Computed values

## silver (Ag), at 3 GPa
GGA-PBE results
electronic density of states near the Fermi level (within about 0.2 eV): 0.269 states/eV per atom
mean Fermi velocity ⟨v$_{F}$⟩: 14.07 10⁵ m/s

## titanium dioxide (TiO$_{2}$) in Fd-3m, -1.5% (001) biaxial strain
PBE+U results
average volume per atom: 25 Å^3/atom
experiment: unstrained TiO2 (P42/mnm): volume 10.41 Å³/atom (diffraction)

## InAlN2 in Cm, +0.8% biaxial strain in the (001) plane
GGA-PBEsol results
m$_{e}$*: 0.15 mₑ

## Ag$_{2}$CuBi in P3m1
GGA-PBE results
E$_{form}$: 0.2 eV per atom

## Pt$_{3}$NiTi$_{2}$Si$_{2}$ in Pm
GGA-PBEsol results
average volume per atom: 14 Å^3/atom

## MnFeNi2P2 in Pmn21
PET-OMat-S (machine-learned potential) results
incompressibility: 180 GPa

## MgCd2HgTe4 in Pm, -1.5% uniaxial strain along [010]
HSE06@PBE results
calculated E$_{g}$ (direct): 1.387 eV

## ordered Ta$_{0.5}$Nb$_{0.5}$P in Imm2, uniaxially strained by -0.5% along [100]
MACE-MPA-0 (machine-learned potential) results
lowest Γ-point phonon frequency excluding acoustic modes (imaginary reported as negative): 123.2 cm⁻¹

## InCr$_{3}$Ga$_{2}$O$_{9}$ in Cmcm
PBE+U results
largest atomic spin magnetic moment: 2.970 μB

## LiNbO3-type manganese metastannate
GGA-PBE results
largest atomic spin magnetic moment: 4.348 μB

## ordered Cs$_{0.5}$Na$_{0.5}$SnCl$_{3}$ in P4/mmm
HSE06@PBE results
calculated E$_{g}$ (direct): 1.054 eV

## PdNiGe$_{2}$ in P2$_{1}$/m
GGA-PBEsol results
density ρ: 8.879 g/cm^3
mean distance to the closest neighbouring atom: 2.387 angstrom
length of lattice vector a: 5.521 angstrom
b-axis length: 3.509 angstrom
unit cell dimension c: 5.992 angstrom
angle between the a and c axes of the conventional cell: 90.29 °

## α-tungsten carbide, -0.5% (0001) biaxial strain
GGA-PBE results
remark: without LO-TO splitting
highest-frequency Γ mode without LO–TO splitting: 609 cm⁻¹

## Co$_{2}$Ni$_{2}$Cu in R-3m, -1.5% (0001) biaxial strain
GGA-PBEsol results
length of lattice vector a: 2.416 angstrom
unit cell dimension c: 30.70 angstrom
density ρ: 9.594 g/cm^3
mean distance to the closest neighbouring atom: 2.416 angstrom
shortest bond length from Ni to its first coordination sphere: 2.416 angstrom
distance from Ni to its farthest first-shell neighbor: 2.475 angstrom

## ordered AlAs$_{0.25}$Sb$_{0.75}$ in R3m
PBE0 results
calculated bandgap: 1.8 eV

## Cs2Tl2BrCl5 in I4mm, -2.4% uniaxial strain along [100]
GGA-PBEsol results
strain energy per atom: 0.938 meV atom⁻¹
σ$_{uniaxial}$ (tensile > 0): -0.343 GPa

## ScGaP2 in R-3m
GGA-PBEsol results
average volume per atom: 18 Å^3/atom

## Pb$_{3}$GeTe$_{4}$ in Cm, at 3 GPa
rev-vdW-DF2 results
average volume per atom: 31 Å^3/atom

## GeSi2O6 in C2, +1.2% uniaxial strain along [100]
rigid-ion Morse (force field) results
average volume per atom: 14 Å^3/atom

## rutile-type zirconium dioxide, -2.4% (100) biaxial strain
AM05 results
calculated E$_{g}$ (direct): 3.620 eV
experiment: unstrained ZrO2 (monoclinic, P21/c): smallest direct gap 5.3 eV (electron energy loss spectroscopy)

## ZnNiPCl in I-4m2
PET-OMAD-S (machine-learned potential) results
average volume per atom: 16 Å^3/atom

## InGaTiAs$_{3}$ in P3m1
WC results
electronic density of states near the Fermi level (within about 0.2 eV): 0.534 states/eV per atom
spin polarization near E$_{F}$: 72.72 %
largest atomic spin magnetic moment: 0.636 μB

## Cr2OSI2 in Pmm2
rev-vdW-DF2 results
largest atomic spin magnetic moment: 2.956 μB

## MgFeClBr$_{3}$, 2D sheet, +4% in-plane uniaxial strain perpendicular to the shortest lattice vector, other dimensions fixed
HSEsol results
net spin moment: 0.7 μB/atom